[RPBE] Co2B (I4/mcm): lattice parameter a = 4.986 Å, c = 4.310 Å; vs observed: a = 5.016, c = 4.221 Å (C16 type)
[BEEF-vdW] LiSn2As2 (R-3m): volume per atom = 25.0 Å3/atom
[rev-vdW-DF2] alpha-CoI2 (P-3m1): spin moment of cobalt = 1.16 μ_B
[HSE06 with spin-orbit coupling] NaBaP3O9 (P212121), on the r2SCAN structure: calculated band-gap energy = 7.45 eV
[vdW-DF-cx] Fe3Al2Si4 (Cmcm): heat of formation = -0.47 eV atom⁻¹
[RPBE] FeB-type ThSi: heat of formation = -0.69 eV atom⁻¹; vs observed: formation enthalpy = -126 kJ/mol (298 K)
[revPBE] MnWO4 (P2/c): static dielectric constant κ = 21.0; vs observed: static permittivity = 16.5 (298 K, component eps33, 5-500 kHz)
[r2SCAN+D3] YbPO4 (I41/amd): volume per atom = 11.5 Å3/atom; vs observed: volume = 11.52 Å³/atom (diffraction)
[BEEF-vdW] NbMn2 (P63/mmc) (remark: in its own antiferromagnetic order): magnetization M = 0.00 μB/atom
[BLYP] LiF (remark: without LO-TO splitting): highest phonon wavenumber at q = 0 (without LO–TO splitting) = 245 cm-1; vs observed: highest zone-centre phonon = 305.2 cm⁻¹
[HSEsol] LiNO3 (R-3c): calculated band-gap energy = 5.26 eV
[PBEsol] CsSbS2 (P21/c): volume per atom = 31.6 Å3/atom; vs observed: volume = 32.64 Å³/atom (diffraction)